{"formula": "MnFePtPd", "sg": "Pmmm", "xc": "PBEsol", "density [g/cm³]": 12.67, "mean distance to the nearest neighbour [Å]": 2.650, "lattice constant a [Å]": 3.666, "lattice constant b [Å]": 3.828, "lattice constant c [Å]": 3.849, "mean distance from the Pd site to its 12 nearest neighbours [Å]": 2.674}
{"formula": "Ag6InPb", "sg": "P4/mmm", "xc": "PET-OMAD-S (machine-learned potential)", "shear modulus (Hill average) [GPa]": 18.40, "Young's modulus (Hill average) [GPa]": 51.54, "elastic constant C11 [GPa]": 100.7, "elastic constant C12 [GPa]": 82.25, "elastic constant C13 [GPa]": 76.94, "elastic constant C33 [GPa]": 103.4}
{"formula": "B2 CoFe", "sg": "Pm-3m", "xc": "PBE", "density of states within about 0.2 eV of the Fermi level [states/eV per atom]": 0.682, "mean Fermi velocity [10⁵ m/s]": 4.022, "spin polarisation near the Fermi level [%]": -54.80, "largest spin moment on one atom [μB]": 2.801, "energy relative to the Cmmm structure [meV/atom]": -92.40, "expt.": "ordered moment = 3 μB (B2, for Fe, ordered alloy, approximate value, polarised neutron diffraction)"}
{"formula": "Sr6GaN5", "sg": "P6_3/mcm", "xc": "PBEsol", "lattice constant a [Å]": 6.630, "lattice constant c [Å]": 12.90, "density [g/cm³]": 4.500, "mean distance to the nearest neighbour [Å]": 2.345, "shortest distance from Sr to its first shell of neighbours [Å]": 2.570, "longest distance from Sr to its first shell of neighbours [Å]": 2.608, "expt.": "a = 6.667, c = 13 Å (173 K, diffraction)"}
{"formula": "TiVO4", "sg": "Cmmm", "case": "+0.5% strain applied along the [001] axis", "xc": "PET-OMat-S (machine-learned potential)", "volume [Å³ per atom]": 10.5}
{"formula": "La4CrIn", "sg": "F-43m", "xc": "PBE", "formation energy [eV per atom]": -0.02}
{"formula": "hexagonal antiperovskite NaBa3N", "xc": "r2SCAN", "density [g/cm³]": 3.419, "mean distance to the nearest neighbour [Å]": 3.032, "lattice constant a [Å]": 8.514, "lattice constant c [Å]": 6.946, "mean distance from the Na site to its 12 nearest neighbours [Å]": 4.373, "expt.": "a = 8.441 Å"}
{"formula": "Mo2SSeTe2", "sg": "P3m1", "case": "+0.75% biaxial strain in the (0001) plane", "xc": "PBE+D3(BJ)", "strain normal to the (0001) plane [%]": -0.306}
{"formula": "BP", "sg": "P-6m2", "xc": "GFN1-xTB (tight binding)", "shear modulus (Hill average) [GPa]": 37.37, "Young's modulus (Hill average) [GPa]": 96.24, "elastic constant C11 [GPa]": 411.7, "elastic constant C12 [GPa]": 155.6, "elastic constant C13 [GPa]": 2.34, "expt.": "BP (F-43m): shear modulus = 136 GPa, Young's modulus = 324 GPa"}
{"formula": "Co2ZrSi6", "sg": "P-3m1", "case": "+2% biaxial strain in the (11-20) plane", "xc": "PET-OMAD-S (machine-learned potential)", "volume [Å³ per atom]": 14.7}
{"formula": "KLaTi2O6", "sg": "Amm2", "xc": "revTPSS", "remark": "doubtful", "hole mass (harmonic mean over directions) [m_e]": 1.242}
{"formula": "WMoSTe3", "sg": "Imm2", "xc": "r2SCAN0", "calculated smallest direct gap [eV]": 1.405}
{"formula": "Zr4Ru2N", "sg": "Fd-3m", "case": "at 4 gigapascals", "xc": "PBEsol", "volume [Å³ per atom]": 16.1}
{"formula": "Pt2Ni2SiGe3", "sg": "Pm", "case": "+3% biaxial strain in the (010) plane", "xc": "r2SCAN", "density of states within about 0.2 eV of the Fermi level [states/eV per atom]": 0.311, "energy relative to the unstrained cell [meV/atom]": 15.96, "mean in-plane stress, positive in tension [GPa]": 5.329}
{"formula": "ScGaN2", "sg": "P3m1", "xc": "PBEsol", "lowest optical phonon at the zone centre (negative if imaginary) [cm⁻¹]": 144.9, "mean electronic relative permittivity": 6.605, "long-wavelength refractive index (mean over directions)": 2.570, "birefringence (extraordinary less ordinary index)": -0.039}
{"formula": "1T'-TaTe2", "sg": "C2/m", "case": "(001) in-plane biaxial strain of -0.5%", "xc": "LDA+SOC", "density of states within about 0.2 eV of the Fermi level [states/eV per atom]": 0.392}
{"formula": "Pb4GeSeTe4", "sg": "R3m", "xc": "PBEsol", "volume [Å³ per atom]": 30.8}
{"formula": "Ni2Cu3Al3", "sg": "P4mm", "xc": "PET-OMat-S (machine-learned potential)", "lowest optical phonon at the zone centre (negative if imaginary) [cm⁻¹]": 101.8}
{"formula": "Ti3Nb2N5", "sg": "R-3m", "case": "(10-10) in-plane biaxial strain of +1.6%", "xc": "PBEsol", "strain normal to the (10-10) plane [%]": -1.197}
{"formula": "GaVCGe", "sg": "R3m", "xc": "PBEsol", "lattice constant a [Å]": 3.217, "density [g/cm³]": 5.630, "mean distance to the nearest neighbour [Å]": 2.018}
{"formula": "In2AlP3", "sg": "P3m1", "case": "cell parameters taken from In2AlAs3", "xc": "PBE0", "calculated smallest direct gap [eV]": 1.758}
{"formula": "BiTaO4", "sg": "Cmmm", "xc": "PBEsol", "calculated band gap [eV]": 1.74, "expt.": "BiTaO4 (P-1): band gap = 3.06 eV (powder, UV-vis diffuse reflectance)"}
{"formula": "CuAlAsCl", "sg": "R3m", "case": "(0001) in-plane biaxial strain of -2.4%", "xc": "HSE03", "calculated smallest direct gap [eV]": 1.870}
{"formula": "CoAgGe2", "sg": "Pmn2_1", "xc": "PBEsol", "formation energy [eV per atom]": 0.05}
{"formula": "Li5PH2", "sg": "P4/mmm", "xc": "vdW-DF-cx", "calculated band gap [eV]": 0.63}
{"formula": "NaSbO3", "sg": "Cmcm", "xc": "r2SCAN", "formation energy [eV per atom]": -1.80}
{"formula": "ordered Hf0.5Ti0.5O2", "sg": "Pc", "case": "+1% strain applied along the [100] axis", "xc": "PBE", "lattice constant a [Å]": 5.026, "lattice constant b [Å]": 4.967, "lattice constant c [Å]": 5.357, "density [g/cm³]": 7.263, "mean distance to the nearest neighbour [Å]": 1.928, "shortest distance from O to its first shell of neighbours [Å]": 1.847, "expt.": "unstrained Hf0.5Ti0.5O2 (Pbcn): density = 7.21 g/cm³"}
{"formula": "Ga4TeSeS2", "sg": "P3m1", "case": "(0001) in-plane biaxial strain of -0.8%", "xc": "PBE+D3(BJ)", "remark": "without LO-TO splitting", "highest zone-center phonon frequency [cm⁻¹]": 334}
{"formula": "K2TaNbO6", "sg": "Fm-3m", "xc": "PBE", "lattice constant a [Å]": 8.054, "density [g/cm³]": 5.696, "mean distance to the nearest neighbour [Å]": 2.180}
{"formula": "CuPt-ordered InAs0.5Sb0.5", "sg": "R3m", "xc": "PBE+D3(BJ)", "volume [Å³ per atom]": 31.8}
{"formula": "In2Al4N5Sb", "sg": "P3m1", "case": "biaxially strained by +2% in the (0001) plane, cell otherwise fixed", "xc": "rev-vdW-DF2", "remark": "doubtful", "energy relative to the unstrained cell [meV/atom]": 10.70}
{"formula": "NiAl", "sg": "P-6m2", "xc": "LDA", "calculated band gap [eV]": 0.00, "expt.": "NiAl (CsCl structure, Pm-3m): band gap = 0 eV (metallic, no gap)"}